Calculated properties

With DFT (r2SCAN), we obtain for hexagonal Au5In [P-62m, #189] a volume of 18.1 Å³/atom.
With HISS+SOC, we obtain for orthorhombic ordered Cs0.5K0.5AuF4 [Imm2, #44] a volume of 18.4 Å³/atom.
Calculations on tetragonal Al3P2Sb [I-4m2, #119] (+2% biaxial strain in the (001) plane, other dimensions held) with HSEsol yield a calculated band gap of 1.67 eV.
With DFT (LDA), we obtain for cubic GeLiRuTa [F-43m, #216] (on the lattice of LiTaRuSi) a calculated smallest direct gap of 1.641 eV.
As measured, TaRh3 (Pm-3m) has a volume of 14.38 Å³/atom (diffraction). With DFT (LDA), we obtain for L12 TaRh3 [Pm-3m] a volume of 14.0 Å³/atom.
Calculations on rhombohedral AsCaLaTe [R3m, #160] (on the lattice of CaLaAsSe) with DD-RSH-CAM+SOC yield a calculated smallest direct gap of 1.667 eV.
Calculations on triclinic ordered Zn0.5Cd0.5SnP1.5As0.5 [P1, #1] (+1% biaxial strain in the (001) plane) with hybrid DFT (HSE06) yield a lattice constant a of 5.894 Å, a lattice constant b of 5.915 Å, a lattice constant c of 7.085 Å, a density of 4.838 g/cm³, a mean distance to the nearest neighbour of 2.479 Å and a shortest distance from Cd to its first shell of neighbours of 2.568 Å.
With GW (G0W0@HSE06), we obtain for rhombohedral Al2MgO6Ti [R3, #146] (-1.2% uniaxial strain along [0001]) a calculated smallest direct gap of 6.502 eV.
With DFT (PBEsol), we obtain for cubic MoNbW2 [Fm-3m, #225] a volume of 16.0 Å³/atom.
With hybrid DFT (HSE06), we obtain for Ag4Cl3Br [I-42m] (+1.5% uniaxial strain along [001], other dimensions held) a calculated band gap of 2.65 eV.
With MS2, we obtain for tetragonal AuNb [P4/mmm, #123] a density of states within about 0.2 eV of the Fermi level of 0.797 states/eV per atom and a mean Fermi velocity of 5.522 10⁵ m/s.
With hybrid DFT (HSE06), we obtain for trigonal As4B3Ga [P3m1, #156] a calculated smallest direct gap of 0.894 eV.
Calculations on orthorhombic Cs2PtS2 [Immm, #71] with DFT (r2SCAN) yield a calculated smallest direct gap of 1.893 eV.
With DFT (PBEsol), we obtain for cubic PtSnZr [F-43m, #216] (remark: without LO-TO splitting) a top optical phonon of 193 cm-1.
With PET-MAD-S 1.6 (machine-learned potential), we obtain for Mg3Zn2Se5 [I-4m2] a volume of 24.8 Å³/atom.
With PBEsol+DMFT, we obtain for tetragonal AuMoZr2 [P4/mmm, #123] a calculated band gap of 0.00 eV.